Simulation summary

At the r2SCAN level, Ir2LaB2 in Fddd shows a volume of 15.3 Å^3/atom. According to r2SCAN, Ti2YLaO4N2 in Pc has a volume of 11.9 Å^3/atom. According to r2SCAN, SnGe4Si3 in I-42m has a volume of 22.9 Å^3/atom. According to r2SCAN, Sn5ZnNi4Ti3Sc2 in Imm2 has a volume of 18.3 Å^3/atom. At the r2SCAN level, TaTiSr2O6 in I4/m shows a volume of 12.5 Å^3/atom. According to r2SCAN, Ge3SiO8 in Immm has a volume of 9.0 Å^3/atom. According to r2SCAN+U, Pd3Cu2O8 in C2/m has a volume of 10.9 Å^3/atom. According to r2SCAN+rVV10, GeSi2As3 in C2/m has a volume of 23.2 Å^3/atom. According to r2SCAN, palladium(II) oxychloride in I41/amd has a volume of 20.0 Å^3/atom. At the r2SCAN+rVV10 level, Ge2SiTe3 in P3m1 shows a volume of 26.4 Å^3/atom. At the r2SCAN level, AlCoFe4Si4 in P4mm shows a volume of 10.4 Å^3/atom. According to r2SCAN+rVV10, Hf4LiS7 in R3m has a volume of 19.7 Å^3/atom. At the r2SCAN level, AlMo2Si3 in P3112 shows a volume of 13.7 Å^3/atom. According to rev-vdW-DF2, BiCO3 in R3m has a volume of 14.2 Å^3/atom. At the r2SCAN level, VCu3TeS3 in R3m shows a volume of 20.8 Å^3/atom. At the r2SCAN level, Mn2AsF in I212121 shows a volume of 16.8 Å^3/atom. At the r2SCAN level, Nb2HgO6 in Pbcn shows a volume of 12.8 Å^3/atom. When CuGaS2 (I-42d) is measured, the volume is 18.72 Å³/atom (diffraction). At the r2SCAN level, CuGaS2 in Pca21 shows a volume of 18.6 Å^3/atom. At the PBEsol level, WV2Bi2Cs2O12 in C2/c shows a volume of 17.8 Å^3/atom. At the HSE06 level, BiYO3 in R-3 shows a volume of 18.9 Å^3/atom. At the r2SCAN level, Co4Na3As4 in I-43m shows a volume of 16.6 Å^3/atom. According to HSE06, CoBO3 in R-3c has a volume of 7.7 Å^3/atom. At the PBEsol level, Zr2ScN3 in P63mc shows a volume of 11.6 Å^3/atom. At the r2SCAN level, AgCu3Li3 in P-6m2 shows a volume of 13.8 Å^3/atom.